HSE06 gives Pb₃CdSnS₅ (R3m) a calculated min. direct gap of 0.769 eV.
RS-DDH gives Al₅NP₄ (I-4) a calculated min. direct gap of 2.330 eV.
B3PW91 gives GaPOS3 (P1) a calculated min. direct gap of 4.591 eV.
HSE06 predicts that ScInAl₂N₄ (C2/m) ((001) biaxial strain, ε = +2%) has a calculated min. direct gap of 3.196 eV.
DD-RSH-CAM predicts that Be₃Cd₃Se₂Te₄ (P3m1) has a calculated min. direct gap of 1.412 eV.
HSEsol gives alpha-SnS (Pnma) (at 4 GPa) a calculated min. direct gap of 1.102 eV. As measured, SnS (Pnma) at ambient pressure has a smallest direct gap of 1.23 eV (20 K, photoreflectance).
HSE06 predicts that InAl₃As₄ (Pmm2) has a calculated min. direct gap of 1.996 eV.
HSE06 predicts that SiO₂ (C222₁) (2 GPa) has a calculated min. direct gap of 7.655 eV. Experiment gives SiO2 (P42/mnm) at ambient pressure an optical gap of 8.75 eV (single crystal, 290 K, optical absorption threshold).
PBEsol gives Hg₂Zn₄S₅Se (R3m) (+2% equibiaxial strain in (0001), other strain components zero) a calculated min. direct gap of 0.474 eV.
HSE06 predicts that Rb₂TeBr₄ (I4/mmm) has a calculated min. direct gap of 2.865 eV.
HSE06 gives AgAlS2 (R3m) a calculated min. direct gap of 2.822 eV. Measurements on AgAlS2 (I-42d) find a band gap of 3.13 eV (single crystal, room-temperature gap).
PBEsol gives monoclinic In₂Ge₂O₇ a calculated min. direct gap of 1.993 eV. Experimentally, it has a band gap of 4.43 eV.
AM05 gives SrSiO3 (Pm-3m) (+3% uniaxial strain along [110], other dimensions held) a calculated min. direct gap of 2.844 eV.
r2SCAN+rVV10 gives BaO4Br2 (Ccce) a calculated min. direct gap of 2.316 eV.
r2SCAN gives MgHg₃S₃Te (Pmn2₁) a calculated min. direct gap of 0.658 eV.
HSE06 predicts that Ge₅SnS₅Te (P3m1) ((0001) biaxial strain, ε = -1.2%) (remark: doubtful: the k-points may have missed a band edge, or a crossing of bands) has a calculated min. direct gap of 1.206 eV.
PBEsol predicts that NaLuO₂ (P6₃/mmc) has a calculated min. direct gap of 3.398 eV.
optB86b-vdW gives Cd₂HgZn₂Se₅ (R3m) (remark: doubtful: the gap is so narrow that the bands may be crossed or inverted) a calculated min. direct gap of 0.050 eV.
LDA gives Ga₃B₂As₅ (Imm2) a calculated min. direct gap of 0.795 eV.
DSH gives C₂H₆Zn (P2₁/c) a calculated min. direct gap of 7.438 eV.
HSE06 predicts that CaBiAsO6 (P312) has a calculated min. direct gap of 3.423 eV.
HSE06 predicts that AlSiCN (P3m1) has a calculated min. direct gap of 5.414 eV.
PBEsol gives SnPtS₃Se (C2/m) a calculated min. direct gap of 0.906 eV.
HSE06 predicts that AgYSSe (R3m) (at the lattice parameters of NaYSSe) has a calculated min. direct gap of 3.193 eV.